| crystal | symmetry | method | enthalpy of formation [eV atom⁻¹] | expt. |
|---|---|---|---|---|
| Cs3Bi2Br9 | #164 | r²SCAN0 | -1.46 | - |
| A15 Nb3Sn | #223 | B3LYP | -0.13 | NbSn0.3333 (alloy, Pm-3n): formation enthalpy -21.59 kJ/mol (298 K, Knudsen effusion mass spectrometry at high temperature) |
| orthorhombic Ni4B3 | - | r²SCANh | -0.28 | formation enthalpy -179.1 kJ/mol (orthorhombic, 298 K) |
| C14 ScMn2 | P63/mmc | BLYP | -0.19 | - |
| rock-salt LiH | - | r²SCAN+D3 | -0.51 | formation enthalpy -90.5 kJ/mol, or -0.469 eV/atom (rock-salt, 298 K) |
| Hg7InS6Cl5 | #2 | r2SCAN | -0.60 | - |
| Y2Fe14B | #136 | PBEsol | -0.07 | - |
| Ba5In4Te4S7 | #44 | PBE | -1.32 | - |